Calculated properties

Calculations on LaScF6 [Fm-3m] with GGA-PBEsol yield a bulk modulus B of 77 GPa.
With SCAN+rVV10, we obtain for AlSb [P42/mnm] (-1.5% uniaxial strain along [110]) a cell volume per atom of 30.5 Å3/atom. Measurements on unstrained AlSb (F-43m) find a volume of 28.86 Å³/atom (diffraction).
With vdW-DF3-opt1, we obtain for SnSi2P3 [P1] an alloy formation enthalpy from the R3m parent compounds SnP and SiP of 22.72 meV atom⁻¹.
Calculations on Ti3W2Zn [Cmmm] with SG4 yield a density of states N(E) averaged over approximately EF ± 0.2 eV of 0.993 states/eV per atom.
Calculations on Rb2Ca2SbBi [P4mm] (+3% uniaxial strain along [100], other dimensions held) with r²SCAN yield a low-frequency dielectric constant of 11.8.
With HSE, we obtain for Al5P2As3 [I-4m2] (+2% biaxial strain in the (110) plane) a computed band gap Eg of 1.89 eV.
Calculations on MgCuAl [Imma] (at 20 GPa) with vdW-DF2 yield a density of states N(E) averaged over approximately EF ± 0.2 eV of 0.205 states/eV per atom.
With HSE, we obtain for SnHfO4 [Pmn2_1] a computed band gap Eg of 4.11 eV.
With r²SCAN, we obtain for ScYTl2Te3S [Pm] a cell volume per atom of 31.4 Å3/atom.
With rMS-RPBEl, we obtain for Y2NiIn [P4/mmm] a cell volume per atom of 23.1 Å3/atom.
With GGA-PBEsol, we obtain for Hf3S [R-3c] an E_f of -0.69 eV/atom.
With HSE, we obtain for CdIn2SiO6 [R-3] a computed band gap Eg of 2.77 eV.
With r²SCAN, we obtain for Ti2Ir [I4/mcm] a lowest q = 0 optical phonon frequency ν_opt (minus sign if imaginary) of 98.75 cm-1.
With GGA-PBEsol, we obtain for MgMn3SeTe3 [C2] a polycrystalline transverse sound velocity of 1.488 km s⁻¹ and a Debye temperature (elastic) of 164.3 K.
With GGA-PBEsol, we obtain for CsInCl3 [R-3] a one-third of the trace of the high-frequency dielectric tensor of 4.144 and a polarization-averaged long-wavelength refractive index of 2.036.
Calculations on MgZn3Si2S8 [R-3m] with AM05 (remark: doubtful: it includes the strain energy of another functional's geometry) yield an E_f of -0.58 eV/atom.
Calculations on B4Sb3As [P-43m] with DFT-LDA yield a computed band gap Eg of 0.79 eV.
With r²SCAN, we obtain for LaPtIn3 [I4mm] (-2% biaxial strain in the (001) plane) a perpendicular strain ε⊥ along the (001) normal of 3.478 %.
With r²SCAN, we obtain for CrFeF6 [R-3] (remark: not the ground state) a magnetic moment of 1.00 μ_B/atom.
Calculations on SiBr3 [R-3] (at 3 GPa) with GW (G0W0@HSE06) yield a computed band gap Eg of 6.49 eV.
With SCAN, we obtain for BaPdInSn [R3m] a density of states N(E) averaged over approximately EF ± 0.2 eV of 0.494 states/eV per atom and a mean carrier speed at the Fermi energy of 5.499 10⁵ m/s.
Calculations on foordite SnNb2O6 (-3.6% uniaxial strain along [100]) with GGA-PBEsol yield a cell volume per atom of 12.6 Å3/atom. Experimentally, unstrained SnNb2O6 (C2/c) has a volume of 12.87 Å³/atom (diffraction).
Calculations on BiSI [P21/m] (on the lattice of BiSBr) with HSE06+D3 yield a computed Eg (direct) of 2.408 eV. In experiments on unstrained BiSI (Pnma), the smallest direct gap is 1.63 eV (room-temperature photoluminescence peak).
Calculations on Mg2Cd3Te5 [I-4m2] with r²SCAN yield a computed Eg (direct) of 1.805 eV. As measured, Cd0.6Mg0.4Te (alloy, F-43m) has a band gap of 2.35 eV (film, 5 K).
With HSE, we obtain for Mg2Zn3STe4 [R3m] a computed band gap Eg of 2.13 eV.
Calculations on GaAlTe2 [P-6m2] with r2SCAN+D3(BJ) yield a lowest q = 0 optical phonon frequency ν_opt (minus sign if imaginary) of 17.29 cm-1.
With HSE06+D3(BJ), we obtain for Ga4SnGe3Se4 [Cm] a computed band gap Eg of 0.00 eV.
With r²SCAN, we obtain for Sc2RuMg2 [I4/mmm] an E_f of -0.36 eV/atom.
Calculations on Mg2CdZn2Se5 [I-4m2] with PET-OMAD-S (machine-learned potential) yield a lowest q = 0 optical phonon frequency ν_opt (minus sign if imaginary) of 40.08 cm-1, an average κL at 300 K of 6.156 W/(m K), a lattice thermal conductivity κ⊥ (normal to c) at 300 K of 7.332 W/(m K) and a directionally averaged lattice thermal conductivity at 300 K without isotope scattering of 6.338 W/(m K).
Calculations on Cu3In2Te2 [R-3m] with GGA-PBEsol (remark: without LO-TO splitting) yield an ω_max(Γ) of 263 cm-1.
Calculations on AgCuAl2Se4 [I-42m] with LAK yield a computed band gap Eg of 1.44 eV.
Calculations on FrTl2NbSe2S2 [Fmm2] with r²SCAN yield a cell volume per atom of 33.7 Å3/atom.